Calculated properties

A 2D form of InS (indium sulfide) was studied in DFT (PBEsol) (remark: without LO-TO splitting), where its highest optical phonon frequency at Γ equals 291 1/cm. Fe7Ni (Fm-3m) was studied in HSE12s (remark: not the ground state), where its D(E) averaged from about 0.2 eV below to about 0.2 eV above EF equals 0.419 states/eV per atom, its DOS spin polarization near EF equals -50.48 % and its largest local magnetic moment (spin contribution) equals 3.385 μB. Within MACE-MPA-0 (machine-learned potential), the Y-Ir-Sn compound Y3Ir3Sn (Cmcm, no. 63) is found to have a formation energy from the elements of -0.8 eV atom⁻¹. Within DFT (PBEsol), CuTi2Sb3 (copper titanium antimonide) (P-4m2, no. 115) (on the lattice of CuTa2Sb3) is found to have a calculated energy gap of 0.0 eV. Within MACE-MPA-0 (machine-learned potential), Mo4Al3 (Fmmm) (remark: without LO-TO splitting) is found to have a highest optical phonon frequency at Γ of 288 1/cm. C13H10N4S5 (C2, no. 5) was studied in RS-DDH, where its calculated energy gap equals 1.7 eV. Within DFT (r2SCAN), ordered Ga0.2In0.8As0.2Sb0.8 (R3m, no. 160) is found to have a calculated energy gap of 0.0 eV. Within hybrid DFT (HSE06), Cu2HfSSe2 (C2/m, no. 12) is found to have a calculated direct gap Eg,dir of 1.705 eV. Within LAK, Al4CO4 (Cmc21, no. 36) (+6.75% shear strain between [010] and [100]) is found to have a strong optical absorption onset E_onset at 10 μm⁻¹ of 5.690 eV, a reflectance at 589 nm of 7.915 %, a real part of the complex refractive index at 589 nm of 1.783, an imaginary part of the refractive index at 589 nm of 0.000, a real part of the complex refractive index at 193 nm of 2.218 and an imaginary part of the refractive index at 193 nm of 0.303. When unstrained Al4CO4 (orthorhombic) is measured, the refractive index is 1.985 (at 589 nm, least principal value). Y2Mn2Ga2Si (yttrium manganese gallium silicide) (C2/m, no. 12) was studied in PET-OMat-S (machine-learned potential), where its bulk modulus B0 equals 76 GPa. Within DFT (PBEsol), LaNdBiO2 (lanthanum neodymium bismuth oxide) (P4/mmm, no. 123) is found to have a volume per atom of 22 Å3/atom. Mg2PdO4 (Cmmm) was studied in DFT-LDA, where its orientationally averaged effective hole mass (harmonic average) equals 1.836 m₀. Within hybrid DFT (HSE06), CsHgScF6 (P312) (on the lattice of CsHgGaF6) is found to have a calculated direct gap Eg,dir of 5.484 eV. Ba2BiSbO6 (Cm, no. 8) was studied in hybrid DFT (HSE06), where its strong optical absorption onset E_onset at 10 μm⁻¹ equals 2.457 eV, its reflectance at 589 nm equals 18.39 %, its real part of the complex refractive index at 589 nm equals 2.438, its real part of the complex refractive index at 193 nm equals 2.147 and its imaginary part of the refractive index at 193 nm equals 0.726. Within EAM (force field), Ta2Ti3 (C2/m) is found to have a Voigt–Reuss–Hill shear modulus of 46.61 GPa, a Hill-averaged Young's modulus of 125.1 GPa, a Poisson's ratio νH in the Hill approximation of 0.342, a polycrystalline longitudinal sound velocity of 4.547 km s⁻¹, an isotropic aggregate VS of 2.228 km s⁻¹ and a θD^el of 284.9 K. Within SCAN+rVV10, Ga2TeSe4 (I4/m) (+2% uniaxial strain along [001]) is found to have an orientationally averaged effective hole mass (harmonic average) of 1.059 m₀, an elastic strain energy of 2.779 meV per atom and a uniaxial stress σ (positive in tension) of 1.637 GPa. Y4SnPTe2 (Imma) was studied in r2SCAN+rVV10, where its volume per atom equals 28 Å3/atom. Sr4Zr3O10 (I4/mmm) (+1% uniaxial strain along [100]) was studied in hybrid DFT (HSE06), where its volume per atom equals 15 Å3/atom. ordered Cd0.6Mg0.4S0.6Te0.4 (I-4m2, no. 119) was studied in PET-OMAD-S (machine-learned potential) (remark: without LO-TO splitting), where its highest optical phonon frequency at Γ equals 319 1/cm. Within DFT (PBEsol), TiGeO4 (Cmmm, no. 65) (remark: doubtful: two programs disagree under PBEsol) is found to have a Poisson's ratio νH in the Hill approximation of 0.272 and a polycrystalline longitudinal sound velocity of 8.695 km s⁻¹. the Ba-Ag-Zn compound BaAgZn2 (R-3m, no. 166) was studied in DFT (PBEsol), where its formation energy from the elements equals -0.2 eV atom⁻¹. the U-Pb compound UPb3 (P4/mmm, no. 123) was studied in WC, where its D(E) averaged from about 0.4 eV below to about 0.4 eV above EF equals 1.861 states/eV per atom and its largest local magnetic moment (spin contribution) equals 2.306 μB. In experiments on UPb3 (Pm-3m), the ordered moment is 1.7 μB (for U, roughly). CdPbTe2 (cadmium lead telluride) (P4/mmm, no. 123) was studied in DFT (PBEsol), where its bulk modulus B0 equals 49 GPa. ordered MnCoPdGa0.5Al0.5 (P-4m2, no. 115) was studied in HSE03, where its volume per atom equals 14 Å3/atom.